Compound  Symmetry  System  Method  Remark  Result  observed
CNS2Y4  P2/m  +0.8% biaxial strain in the (001) plane  r2SCAN  -  DOS within ~0.2 eV of EF 0.212 states/eV per atom; strain energy Es 1.814 meV per atom; average of the two in-plane principal stresses (tension taken as positive) 1.958 GPa  -
In3Ni2  P-3m1  +2.4% uniaxial strain along [0001], other dimensions held  r2SCAN  -  mean NN distance 2.660 Å; smallest first-neighbour distance of indium 2.643 Å; maximum first-shell bond length around indium 3.171 Å  -
S3SeSi2  P-1  P-1 order with 50% unlike pairs  r2SCAN+D3(BJ)  -  volume 25 Å^3/atom  -
IrNb4Ti5  P4/mmm  -  r2SCAN  without LO-TO splitting  highest optical phonon frequency at Γ 299 cm⁻¹  -
CoNi4Pd3  Cmmm  -  PET-OMat-S (machine-learned potential)  without LO-TO splitting  highest optical phonon frequency at Γ 252 cm⁻¹  -
half-Heusler CuMgSb  -  +3% biaxial strain in the (001) plane  r2SCAN  -  DOS within ~0.2 eV of EF 0.110 states/eV per atom; strain energy Es 12.29 meV per atom; average of the two in-plane principal stresses (tension taken as positive) 3.241 GPa  -
Hf2NbTe8W  Pmm2  -  r2SCAN+rVV10  -  formation energy from the elements -0.5 eV atom⁻¹  -
C7H11NO5  P-1  +1% uniaxial strain along [010]  SevenNet-l3i5+D3(BJ) (machine-learned potential)  -  volume 9 Å^3/atom  unstrained C7H11NO5 (P-1): volume = 9.05 Å³/atom (295 K, diffraction)
Fe2Ni4Pt  Imm2  -  PBEsol  -  theoretical energy band gap 0.0 eV  -
C10O10Mn2  C2/c  -  r2SCAN+rVV10  doubtful  CBM effective mass 3.62 m0  -
CZTS  Pmn21  +1.2% biaxial strain in the (010) plane  SevenNet-l3i5 (machine-learned potential)  -  volume 21 Å^3/atom  unstrained Cu2ZnSnS4 (I-4): volume = 20.02 Å³/atom (293 K, diffraction)
Ga2Rh2Sn  P-3m1  -  PET-OMat-S (machine-learned potential)  -  elastic stiffness constant C44 12.77 GPa; Poisson's ratio (Voigt–Reuss–Hill average) 0.395; longitudinal sound speed in the polycrystalline material 4.202 km s⁻¹; S-wave velocity of the polycrystalline material 1.753 km s⁻¹; elastic Debye temperature θD 226.9 K  -
isoferroplatinum (FePt3)  -  -0.8% biaxial strain in the (001) plane  LDA  not the ground state  volume 14 Å^3/atom  unstrained FePt3 (Pm-3m): volume = 14.42 Å³/atom (diffraction)
Al2Pd5  C2/c  -  SCAN  -  DOS within ~0.4 eV of EF 0.384 states/eV per atom  -
Cr2AlInSe6  Cm  no spin  HSE06  doubtful: it includes the strain energy of another functional's geometry  total energy with respect to the ferromagnetically initialized calculation 3199 meV per Cr atom  -
MoS2Te2Ti  P-6m2  -  rev-vdW-DF2  -  volume 22 Å^3/atom  -
CdGeTeO6  P312  -  MACE-MPA-0 (machine-learned potential)  -  volume 13 Å^3/atom  -
CaFLiSe  P4/nmm  on the lattice of SrLiSeF  PBEsol  -  bulk modulus 34 GPa  -
Al4Cu3Pt  Im-3m  -  MACE-MPA-0 (machine-learned potential)  without LO-TO splitting  highest optical phonon frequency at Γ 308 cm⁻¹  -
1T-Lu2CCl2  P-3m1  -  rVV10  -  bulk modulus 46 GPa  -
C2S5SeTl4  C2  -  vdW-DF  -  theoretical energy band gap 1.7 eV  -
OPbSe2Si  P212121  -  SevenNet-0 (machine-learned potential)  -  formation energy from the elements -1.2 eV atom⁻¹  -
BiGa3PSb  P3m1  -  PET-OMat-S (machine-learned potential)  without LO-TO splitting  highest optical phonon frequency at Γ 314 cm⁻¹  -
CuOPTh  P4/nmm  -  r2SCAN  -  volume 16 Å^3/atom  -